- MnRh2Ga in No. 225, ε_[001] = -1.5%, uniaxial: BEEF-vdW volume 14.0 Å³/atom
- NbMo4Pt2Ru in P-4m2: r2SCAN meta-GGA volume 15.6 Å³/atom
- Y3Ru2Zn in No. 123: GAM volume 21.4 Å³/atom
- SnGeSi6 in No. 25, P = 1 GPa: MS2 volume 21.7 Å³/atom
- h-boron nitride, initially P63/mmc: GFN1-xTB (tight binding) volume 9.3 Å³/atom; vs experiment: volume 9.04 Å³/atom (diffraction)
- KLaSn2O6 in Imm2: r2SCAN meta-GGA volume 13.3 Å³/atom
- NbW in No. 65, P = 10 GPa: OFR2 volume 15.9 Å³/atom
- zinc-blende CdTe in F-43m, -1% biaxial strain in the (110) plane: bond-order (force field) volume 33.7 Å³/atom; vs experiment: unstrained CdTe (F-43m): volume 34.01 Å³/atom (diffraction)
- CaCu3Ge in P4mm: r2SCAN meta-GGA volume 16.9 Å³/atom
- Ga2Al3N5 in No. 160: r2SCAN meta-GGA volume 10.8 Å³/atom
- Ba2IrZnN in No. 123, ε_[110] = -1%, uniaxial: HSE06 hybrid DFT volume 25.3 Å³/atom
- YZrCu2Sn2 in No. 187: SOGGA11 volume 21.9 Å³/atom
- MgCd7C4 in P-43m: r2SCAN meta-GGA volume 16.0 Å³/atom
- Mo5W in No. 123: HSE06 hybrid DFT volume 15.5 Å³/atom
- Mo2IrNi in No. 25: r2SCAN meta-GGA volume 13.9 Å³/atom
- scheelite-type SrMoO4 in I41/a, -0.75% biaxial strain in the (001) plane: GGA-PBEsol volume 14.2 Å³/atom; vs experiment: unstrained SrMoO4 (I41/a): volume 14.59 Å³/atom (diffraction)
- aluminium nitride (AlN) in No. 225, (111) biaxial strain, ε = -0.5%: vdW-DF-C09 volume 8.4 Å³/atom; vs experiment: unstrained AlN (P63mc): volume 10.43 Å³/atom (diffraction)
- Mn3Rh in No. 221: optB88-vdW volume 11.6 Å³/atom
- BaPt2As in No. 122, P = 0.5 GPa: PET-OMat-S (machine-learned potential) volume 28.3 Å³/atom
- HfZrS4 in No. 164: r2SCAN+rVV10 volume 22.5 Å³/atom
- Zn3Cd2In2S8 in No. 22, (001) biaxial strain, ε = -3.6%: HSE06 hybrid DFT volume 22.7 Å³/atom
- Be4Te3O in P-43m: r2SCAN meta-GGA volume 17.7 Å³/atom
- Ta2Ge in No. 139: GGA-PBEsol volume 16.7 Å³/atom
- BaCu2Si2N in No. 69: HSE12 volume 16.7 Å³/atom
- In2GaTe2Se in P-3m1, -1.5% biaxial strain in the (11-20) plane: SevenNet-0 (machine-learned potential) volume 27.8 Å³/atom
- MgPb2SSe2 in No. 164: r2SCAN meta-GGA volume 25.5 Å³/atom
- ZnY3N in No. 47: r2SCAN meta-GGA volume 21.7 Å³/atom
- InSn in No. 123, ε_[100] = +2%, uniaxial: HSE06 hybrid DFT (remark: doubtful: the k-mesh, or the interpolation on it, may be too coarse) volume 27.5 Å³/atom
- NbV2 in No. 227: r2SCAN+D3(BJ)-ATM volume 14.9 Å³/atom
- B5N4P in No. 82: r2SCAN meta-GGA volume 7.0 Å³/atom
- SrCaO4 in No. 5, (001) biaxial strain, ε = +3%: GGA-PBEsol volume 14.1 Å³/atom
- Li3AgSn2O6 in No. 4: r2SCAN meta-GGA volume 13.5 Å³/atom